Calculations on thorium disilicide [P6/mmm] with rVV10 yield an average volume per atom of 20.9 Å³/atom. Experimentally, ThSi2 (P6/mmm) has a volume of 20.38 Å³/atom (diffraction). Calculations on chalcopyrite CdSnAs2 [I-42d] with DFT (r2SCAN) yield an average volume per atom of 28.4 Å³/atom. Calculations on Ba3 Cl1 O10 P3 [Pca2_1] with AM05 yield an average volume per atom of 16.8 Å³/atom. Experiment gives it a volume of 16.64 Å³/atom (293 K, diffraction). With r2SCAN0, we obtain for cadmium monoantimonide [Pbca] an average volume per atom of 28.9 Å³/atom. Experimentally, it has a volume of 28.46 Å³/atom (diffraction). Calculations on intermetallic Ni2TaAl [Fm-3m] with PBE0 yield an average volume per atom of 13.1 Å³/atom. Calculations on elpasolite caesium silver bismuth chloride with revPBE+D3 yield an average volume per atom of 32.1 Å³/atom. Experimentally, Cs2AgBiCl6 (Fm-3m) has a volume of 31.43 Å³/atom (293 K, diffraction). With DFT (r2SCAN), we obtain for intermetallic ZrAu2 [I4/mmm] an average volume per atom of 18.8 Å³/atom. Calculations on Ag1 As1 Se2 [R-3m] with vdW-DF-cx yield an average volume per atom of 20.9 Å³/atom. Experimentally, it has a volume of 22.54 Å³/atom (diffraction).